Calculated properties

Formula	Space group	System	expt.	Method	Remark	Result
NH4Cu2F5·NH3	Cc, #9	(11-2) slab	-	r2SCAN+rVV10	perhaps lowered by a distortion	surface energy σ 0.4 J m-2
AlScSiO5	C2/c, #15	-	-	r²SCAN	-	formation energy from the elements -3.4 eV/atom
yttrium iron silicide Y3Fe4Si6	Cmmm, #65	double counting: fixed, bands: r2scan, kelvin: 600	-	r2SCAN+DMFT at 600 K with a fixed double counting	-	relative DMFT spectral weight of the magnetic ions at the poorer gap edge (taken as 0 for no gap or a gap set by a wide band) 0.00 %
BiPb2NaTeSe3	Pmmm, #47	-	-	r2SCAN+rVV10	-	magnetic moment per atom 0.0 μB per atom
Li4Mn3Cr(PO4)4	Pm	-	-	HSE	-	calculated E_gap 3.8 eV
silver zinc oxide Ag3ZnO2	P31m, #157	-	-	r²SCAN	-	magnetic moment per atom 0.0 μB per atom
potassium sodium cobalt oxide K2Na4Co2O5	P4_2/mnm, #136	-	-	r2SCAN+U	-	mass density 3.00 g/cm³; E_compound − E_competing phases -12 meV per atom
PdCu intermetallic	Cmcm, #63	-	PdCu (Pm-3m): formation enthalpy -25.3 kJ/mol	r²SCAN	-	formation energy from the elements -0.1 eV/atom
InZrN	P3m1	no spin	-	r²SCAN	-	formation energy from the elements -1.3 eV/atom
manganese scandium titanium oxide MnScTiO5	P4mm, #99	-	-	r2SCAN+U	-	mean atomic volume 13 A^3/atom
Th2CoC2	I4/mmm	double counting: fixed, bands: pbesol, kelvin: 600	-	PBEsol+DMFT at 600 K with a fixed double counting	-	relative DMFT spectral weight of the magnetic ions at the poorer gap edge (taken as 0 for no gap or a gap set by a wide band) 0.00 %
orthorhombic Fe2N	-	-	Fe2N (P-31m): volume 9.75 Å³/atom (diffraction)	GGA-PBEsol	-	mean atomic volume 9 A^3/atom
indium technetium oxide In2Tc2O7	Fd-3m, #227	-	-	r²SCAN	-	mass density 7.01 g/cm³; E_compound − E_competing phases 43 meV per atom; cohesive energy of the solid 5.09 eV/atom
magnesium manganese ruthenium nitride Mg2MnRuN4	Imma, #74	-	-	r²SCAN	-	mean atomic volume 9 A^3/atom
cesium copper gallium selenide Cs4CuGaSe4	I222, #23	-	-	HSE	-	calculated E_g^dir 2.72 eV
barium zirconium phosphide Ba5Zr2P3	P3m1, #156	-	-	r²SCAN	-	formation energy from the elements -0.9 eV/atom